Simulation summary

compound  space group  system  method  remark  result  observed
MnFeCo₃Ni₃  #166  (0001) biaxial strain, ε = +1.5%  MACE-MPA-0 (machine-learned potential)  -  energy relative to the unstrained structure 5.905 meV atom⁻¹; average in-plane stress (σxx + σyy)/2 (tensile > 0) 5.397 GPa  -
zirconium(IV) sulfide  #14  +1.6% (010) biaxial strain, out-of-plane dimension fixed  PBE0@PBE  -  calculated minimum direct band gap 2.679 eV  -
Mn2FePtNi12  Pmmm  +2% biaxial strain in the (010) plane, other dimensions held  MACE-MPA-0 (machine-learned potential)  -  energy relative to the unstrained structure 11.44 meV atom⁻¹; average in-plane stress (σxx + σyy)/2 (tensile > 0) 7.511 GPa  -
Lu₂FeCoC₂  #47  (100) biaxial strain, ε = +1.2%  DFT-PBEsol  -  lattice parameter a 3.529 Å; cell length b 3.646 Å; lattice parameter c 6.577 Å; crystallographic density Dx 9.589 g/cm³; mean distance to the closest neighbouring atom 2.002 Å; smallest first-neighbour distance of iron 1.823 Å  -
Mg₂ZnCl₆  #12  +2% (100) biaxial strain, out-of-plane dimension fixed  PBE+D3(BJ)  -  static dielectric constant 6.6  -
ordered Sc₀.₇₅Al₀.₂₅N  #166  -  DFT-PBE  -  Voigt–Reuss–Hill shear modulus 144.4 GPa; Young's modulus (Voigt–Reuss–Hill average) 351.8 GPa; elastic stiffness constant C11 415.6 GPa; elastic stiffness constant C12 117.5 GPa; elastic stiffness constant C13 87.96 GPa  -
LuYOsCu  #216  in the LuYOsAg lattice  DFT (r2SCAN)  -  electronic density of states near the Fermi level (within about 0.2 eV) 0.550 states/eV per atom; mean Fermi speed 5.678 10⁵ m/s  -
Fe₆Co₅Ni  #47  strained +4.5% in shear between [010] and [100]  DFT-PBEsol  -  mean distance to the closest neighbouring atom 2.384 Å; smallest first-neighbour distance of cobalt 2.379 Å; distance from Co to its farthest first-shell neighbor 2.466 Å  -
O3-sodium chromite  -  -  DFT-PBEsol  not the ground state  hole effective mass (harmonic mean over directions) 3.922 m₀; largest on-site spin moment 2.827 Bohr magnetons  -
θ-Ni2Si  P63/mmc  -  DFT-PBEsol  -  formation energy from the elements -0.57 eV/atom  Ni2Si (Pnma): formation enthalpy = -141 kJ/mol (thermochemical value of Oelsen and Samson-Himmelstjerna)
GaAl₂N₃  #71  +2% (001) biaxial strain, out-of-plane dimension fixed  DFT (r2SCAN)  -  calculated Eg 2.86 eV  GaAl2N3 (alloy, P63mc): band gap = 4.87 eV (film, optical transmittance and reflectance)
V4CN3  Pm-3m  -  PET-OMat-S (machine-learned potential)  -  Voigt–Reuss–Hill shear modulus 156.4 GPa; Young's modulus (Voigt–Reuss–Hill average) 400.2 GPa; elastic stiffness constant C11 586.3 GPa; elastic stiffness constant C12 160.8 GPa; elastic stiffness constant C44 127.1 GPa; νH 0.280  -
lanthanum yttrium oxide  #156  -1.5% (101̄0) biaxial strain, out-of-plane dimension fixed  DFT-PBEsol  -  mean distance to the closest neighbouring atom 2.291 Å; smallest first-neighbour distance of oxygen 2.191 Å; distance from O to its farthest first-shell neighbor 3.082 Å  -
SnReTe4  P2/m  -  rev-vdW-DF2  -  average of the 3 shortest interatomic distances from the Te site 2.873 Å  -
SnAl₂SiO₆  #146  in the SnAl₂GeO₆ lattice  vdW-DF-cx  -  calculated minimum direct band gap 2.264 eV  -
B1 zinc(II) oxide  -  -  WC  -  calculated Eg 1.03 eV  ZnO (wurtzite, P63mc): band gap = 3.37 eV
HfSiC₂  #160  -  HSE06@PBE  -  calculated Eg 2.03 eV  -
In₅GaAs₂P₄  #1  -3% strain along [010], no Poisson relaxation  DFT-PBEsol  -  mean distance to the closest neighbouring atom 2.455 Å; smallest first-neighbour distance of phosphorus 2.338 Å; distance from P to its farthest first-shell neighbor 2.543 Å  -
FeIr2Ni  P4/mmm  -  DFT-PBE  not the ground state  volume per atom 12.9 Å3/atom  -
PtFeNi2  R3m  -  EAM (force field)  -  volume per atom 11.9 Å3/atom  -
Ba₂CaB₂O₆  #12  -  HSEsol  -  calculated Eg 5.75 eV  -
ReMoO₆  #11  -  PET-MAD-S 1.6 (machine-learned potential)  -  softest optical mode frequency at q = 0 (negative if unstable) -45.59 cm-1  -
TaAl  P4/mmm  -  DFT-PBEsol  -  volume per atom 16.3 Å3/atom  -
Ga₂Al₃Sb₄As  #160  -  PET-OMAD-S (machine-learned potential)  without LO-TO splitting  maximum zone-center phonon frequency (no LO-TO splitting) 344 cm-1  -